compound, symmetry, system, method, remark, result, observed
Cs3NbO8, "I-42m, tetragonal", -, r2SCAN, doubtful, hole effective mass (harmonic mean over directions) 5.311 m0, -
GeC3O8, "C2, monoclinic", -, PBEsol, -, hole effective mass (harmonic mean over directions) 2.057 m0, -
NaScZr2O6, "I-42m, tetragonal", -, PBE, -, hole effective mass (harmonic mean over directions) 1.305 m0, -
KLaTi2O6, "Fm-3m, cubic", -, PBE, doubtful, hole effective mass (harmonic mean over directions) 1.274 m0; C11 319.4 GPa; ν_VRH 0.253; vL (polycrystal) 7.902 km/s, -
ScAlO3, "I4/mcm, tetragonal", -, r2SCAN, doubtful, hole effective mass (harmonic mean over directions) 1.125 m0, -
Sr2HfPbO6, "Amm2, orthorhombic", -, LDA, -, hole effective mass (harmonic mean over directions) 1.023 m0, -
wurtzite InP, P63mc, +1.5% uniaxial strain along [0001], revPBE, -, hole effective mass (harmonic mean over directions) 0.094 m0; strain energy 1.947 meV per atom; stress along the uniaxial loading direction (positive for tension) 1.521 GPa, "InP (P63mc): hole mass = 0.25 m_e (nanostructure, in the basal plane, magneto-photoluminescence up to 29 T)"
HfPtSe4, "P2/m, monoclinic", -, r2SCAN+rVV10, doubtful: the gap is so narrow that the bands may be inverted, hole effective mass (harmonic mean over directions) 0.345 m0, -
ordered Zr0.25Hf0.75O2, "Cm, monoclinic", -, PBEsol, doubtful, hole effective mass (harmonic mean over directions) 1.093 m0, -
Na4AuCuP2, "C2/m, monoclinic", "biaxial ε∥ = +1.5%, (100) plane", PBE, -, hole effective mass (harmonic mean over directions) 0.480 m0; strain energy 1.487 meV per atom; avg. in-plane stress (+ = tension) 0.780 GPa, -
ordered Cd0.5Zn0.5S0.5Se0.5, "P3m1, trigonal", -, PBE, -, hole effective mass (harmonic mean over directions) 0.340 m0, -
KH2PO3Te, "Cm, monoclinic", -, r2SCAN, doubtful, hole effective mass (harmonic mean over directions) 1.735 m0, -
BiTeCl, P63mc, +1.5% uniaxial strain along [0001], r2SCAN+D3(BJ), -, hole effective mass (harmonic mean over directions) 0.827 m0; strain energy 0.426 meV per atom; stress along the uniaxial loading direction (positive for tension) 0.270 GPa, -
Li2MnV3O8, "R3m, rhombohedral", -0.5% axial strain in the [0001] direction, PBE, doubtful: the gap is so narrow that the bands may be inverted, hole effective mass (harmonic mean over directions) 2.273 m0, -
PAsO4, "Pnma, orthorhombic", "biaxial ε∥ = -2.4%, (001) plane", r2SCAN+rVV10, doubtful, hole effective mass (harmonic mean over directions) 2.664 m0, -
Zr3Ge3Si6N16, "P1, triclinic", -, PBEsol, doubtful, hole effective mass (harmonic mean over directions) 2.425 m0, -
PbZnS2, "P3m1, trigonal", -, PBEsol, -, hole effective mass (harmonic mean over directions) 0.554 m0, -
YSc2Al2N5, "R-3m, rhombohedral", -, RPBE, -, hole effective mass (harmonic mean over directions) 0.446 m0, -
β-Cu2HgI4, -, "biaxial ε∥ = +1.2%, (100) plane", PBEsol, -, hole effective mass (harmonic mean over directions) 0.368 m0; strain energy 0.535 meV per atom; avg. in-plane stress (+ = tension) 0.251 GPa, -
SnS2, -, free-standing 2D crystal, LAK, -, hole effective mass (harmonic mean over directions) 0.945 m0, -
Ca3AsSb, Pmm2, +1% biaxial strain in the (001) plane, PBE, doubtful, hole effective mass (harmonic mean over directions) 0.707 m0, -
HfZrSi2Se8, C222, -, PBEsol, doubtful, hole effective mass (harmonic mean over directions) 0.578 m0, -
ordered W0.25Mo0.75Te2, "Pmm2, orthorhombic", "biaxial ε∥ = +0.8%, (010) plane", LDA, -, hole effective mass (harmonic mean over directions) 1.317 m0, -
ordered Na0.5Li0.5Ta0.5Nb0.5O3, "R3, rhombohedral", "+1.5% (0001) biaxial strain, out-of-plane dimension fixed", vdW-DF-cx, -, hole effective mass (harmonic mean over directions) 2.639 m0; strain energy 4.265 meV per atom; avg. in-plane stress (+ = tension) 3.742 GPa, -